{"formula": "Cu2AlGaSe4", "sg": "I-4", "xc": "PET-OMAD-S (machine-learned potential)", "volume per atom [Å3/atom]": 21.4}
{"formula": "cubic SrF2", "sg": "Fm-3m", "case": "-1.6% biaxial strain in the (001) plane", "experimental value": "unstrained SrF2 (Fm-3m): volume 15.54 Å³/atom (diffraction)", "xc": "DFT (PBEsol)", "volume per atom [Å3/atom]": 15.7}
{"formula": "Pb₃STe₂", "sg": "#164", "xc": "revTPSS", "volume per atom [Å3/atom]": 31.3}
{"formula": "hcp Mg", "sg": "P63/mmc", "experimental value": "volume 23.24 Å³/atom (diffraction)", "xc": "DFT (PBEsol)", "volume per atom [Å3/atom]": 22.5}
{"formula": "GaAlP₂ (gallium aluminum phosphide)", "sg": "#115", "case": "+1% (001) biaxial strain", "xc": "WC", "volume per atom [Å3/atom]": 20.8}
{"formula": "L10 PdZn", "sg": "P4/mmm", "experimental value": "volume 14.06 Å³/atom (diffraction)", "xc": "DFT (PBEsol)", "volume per atom [Å3/atom]": 13.7}
{"formula": "CdHgS₂ (cadmium mercury sulfide)", "sg": "#160", "xc": "DFT (PBEsol)", "volume per atom [Å3/atom]": 25.1}
{"formula": "Ba₃ZnCd₂ intermetallic", "sg": "#164", "xc": "DFT-LDA", "volume per atom [Å3/atom]": 32.8}
{"formula": "TaAl intermetallic", "sg": "#123", "xc": "DFT-LDA", "volume per atom [Å3/atom]": 16.0}
{"formula": "perovskite potassium magnesium hydride", "case": "uniaxially strained by -2.25% along [111]", "experimental value": "unstrained KMgH3 (Pm-3m): volume 13.04 Å³/atom (diffraction)", "xc": "PET-MAD-S 1.6 (machine-learned potential)", "volume per atom [Å3/atom]": 12.4}
{"formula": "fcc Ca", "sg": "Fm-3m", "experimental value": "volume 43.34 Å³/atom (diffraction)", "xc": "r2SCAN+D4", "volume per atom [Å3/atom]": 42.9}
{"formula": "InAl2P2As", "sg": "I-4m2", "case": "-3% biaxial strain in the (001) plane", "xc": "PBEsol+D3", "volume per atom [Å3/atom]": 22.2}
{"formula": "rock-salt potassium fluoride", "case": "pressure: 15 GPa", "experimental value": "KF (Fm-3m) at ambient pressure: volume 19.11 Å³/atom (diffraction)", "xc": "PET-OMAD-S (machine-learned potential)", "volume per atom [Å3/atom]": 14.6}
{"formula": "potassium iodide", "sg": "#225", "experimental value": "volume 43.78 Å³/atom (diffraction)", "xc": "MS2", "volume per atom [Å3/atom]": 44.5}
{"formula": "NaSbN₂", "sg": "#166", "xc": "r2SCAN meta-GGA", "volume per atom [Å3/atom]": 12.4}
{"formula": "K3AuO", "sg": "Pm-3m", "case": "at 1.5 GPa", "experimental value": "K3AuO (Pm-3m) at ambient pressure: volume 28.78 Å³/atom (diffraction)", "xc": "DFT (PBE)", "volume per atom [Å3/atom]": 28.2}